orthorhombic MnO3Te (Pnma), gap: HSE06, wavelength: 589, thickness: 500 / r²SCAN+U with independent particles and HSE06's gap, where absorption reaches 1 per μm (remark: by direct transitions alone, 0.15 eV above the indirect gap) / photon energy at which absorption reaches 1 per μm: 4.14 eV
cubic BiDyPt (F-43m) / r²SCAN / bulk modulus: 100 GPa
orthorhombic AlCoSc (Amm2), (100) slab / r²SCAN (remark: on the Sc side of (100), N next to Sc, H to Al and Sc) / barrier to splitting adsorbed NH3 in r2SCAN: 0.87 eV / transition-state energy for splitting NH3 in r2SCAN: -0.077 eV
monoclinic Ag8Ge3S8Se4Si (Cm) / r²SCANh / magnetic moment: 0.00 μB/atom
monoclinic Fe4O16Rh3RuZn4 (C2/m) / HSE06 / density: 6.30 g/cm³ / energy above competing phases: 4 meV/atom
La2Co (C2/m), (20-1) surface, no spin / r²SCAN / surface energy: 0.49 J/m2
cubic NScTh3 (Pm-3m) / r²SCAN / volume: 25.6 Å³/atom
La3Mg3Ru2 (P4/mmm), (001) surface / r²SCAN (remark: on the La side of (001), with the saddle 0.40 eV below the gas) / barrier to splitting gaseous H2O in r2SCAN: 0.00 eV
C36 MgNi2 (P63/mmc), neutral nickel vacancy, nickel chemical potential at its upper limit / r²SCAN / formation energy: 1.34 eV
NaAuIn2 (Cmcm), neutral Au vacancy, Au-rich / r²SCAN / formation energy: 1.39 eV
MgRuGa (I4mm) / r²SCAN / shear modulus: 64 GPa / Young's modulus: 156 GPa
tetragonal Nb5W4 (I4/mmm) / r²SCAN (remark: 67% if the elements aren't told apart) / share of the equilibrium shape on its main form of face: 40 %
monoclinic Ag2HgS3SeSi (Cm), (111) slab / r²SCAN+rVV10 / semilocal electron affinity: 5.01 eV / semilocal ionisation energy: 5.75 eV
monoclinic Ce2NiRu (P21/c), (100) slab / r²SCAN (remark: on (100), S next to Ce, H to Ce and Ni) / energy of H2S's fragments side by side in r2SCAN: -2.47 eV
YRh4Ge6 (I-42m) / LDA / magnetic moment: 0.00 μB/atom
β-GaHO2 / r²SCAN / density: 5.41 g/cm³ / energy above competing phases: 14 meV/atom / cohesive energy: 4.42 eV/atom [measured: GaHO2 (orthorhombic, Pnma): density = 5.23 g/cm³ (298 K)]
orthorhombic Fe6Ga6Sm (Immm) / r²SCAN / elongation of the equilibrium shape: 1.019 / flatness of the equilibrium shape: 1.01 / share of the equilibrium shape on its main form of face: 21 % / mean surface energy of the equilibrium shape: 1.67 J/m² / formation energy of a 5 nm particle: -0.075 eV per atom / sphericity of the equilibrium shape: 0.95
BeSnSb2 (I-42d) / HSE06 with spin-orbit coupling / theoretical band gap: 0.33 eV
Ca3TlN (Pm-3m), (211) surface / r²SCAN+rVV10 / surface energy: 1.01 J/m2
rhombohedral MgSSeZn (R3m) / r²SCAN / formation energy: -1.24 eV/atom
tetragonal Al2MoO6 (P42/mnm), (110) slab / r²SCAN+U / surface energy: 0.82 J/m2
hexagonal Ge4Zr5 (P63/mcm), (10-10) slab / the study of adsorption in HSE06 (starting from r²SCAN's structures) / adsorption energy of O by HSE06: -2.484 eV
rhombohedral HfMgO3 (R-3), (0001) slab, slab: large / the study of adsorption in HSE06+D4 (starting from r²SCAN's structures) / adsorption energy of F by HSE06+D4: 2.055 eV
monoclinic Cl6GdNa2Tl (P21) / an estimate of Ce³⁺'s light (r²SCAN+U ΔSCF and a learned potential's force constants) / estimated Stokes shift of Ce³⁺: 0.14 eV / estimated width of each of Ce³⁺'s two emission bands at 300 K: 145 meV